Simulation summary

r2SCAN+rVV10 predicts that NbBSe (R-3m) has a D(E) averaged from about 0.2 eV below to about 0.2 eV above E$_F$ of 0.220 states/eV per atom. DFT-r2SCAN gives KAl2TaO6 (R-3) (remark: doubtful) a harmonic mean of the directional hole effective masses of 1.988 m_0. DFT-PBEsol predicts that CdBH$_5$ (C2/c) (-1.5% (001) biaxial strain, out-of-plane dimension fixed) has a harmonic mean of the directional hole effective masses of 0.762 m_0, a strain energy of 1.158 meV per atom and an average in-plane stress (tensile positive) of -0.715 GPa. DFT-PBEsol gives ordered Sc$_{0.25}$Al$_{0.75}$N (R3m) (-0.75% biaxial strain parallel to (11-20)) an atomic volume of 11.3 Å3/atom. DFT-PBEsol predicts that K2NiF4-type Ca$_2$GeO$_4$ has a formation energy from the elements of -2.60 eV/atom. r2SCAN+SOC gives ZnS (P3m1) an atomic volume of 19.6 Å3/atom. In experiments on ZnS (P63mc), the volume is 19.81 Å³/atom (diffraction). DFT-PBEsol predicts that Zr4VB3N2 (R-3m) has a formation energy from the elements of -1.07 eV/atom. DFT-PBEsol gives PdPt$_2$Sb$_2$ (R-3m) an elastic stiffness coefficient c$_{33}$ of 223.7 GPa, an elastic stiffness coefficient c$_{44}$ of 50.31 GPa, a Voigt-Reuss-Hill Poisson ratio ν$_{VRH}$ of 0.402, a longitudinal wave velocity of the polycrystalline aggregate of 3.836 km s⁻¹, a polycrystalline shear wave velocity of 1.555 km s⁻¹ and a Debye characteristic temperature from elastic data of 194.7 K. DFT-PBEsol gives BaSrSTe (R3m) a lowest optical phonon frequency at Γ (imaginary shown as negative) of 80.74 cm-1, an average ε$_∞$ of 5.787 and a static refractive index n(0) averaged over directions of 2.406. rev-vdW-DF2 predicts that FeGeOS (P4/nmm) has a net spin moment of 0.76 μ_B/atom. r2SCAN+rVV10 predicts that WRhNi$_2$ (I4/mmm) has a D(E) averaged from about 0.2 eV below to about 0.2 eV above E$_F$ of 0.680 states/eV per atom and a ⟨v$_F$⟩ of 3.439 10⁵ m/s. DFT-r2SCAN predicts that VCu$_2$Ge (I4/mmm) has a D(E) averaged from about 0.2 eV below to about 0.2 eV above E$_F$ of 0.820 states/eV per atom and a ⟨v$_F$⟩ of 3.518 10⁵ m/s.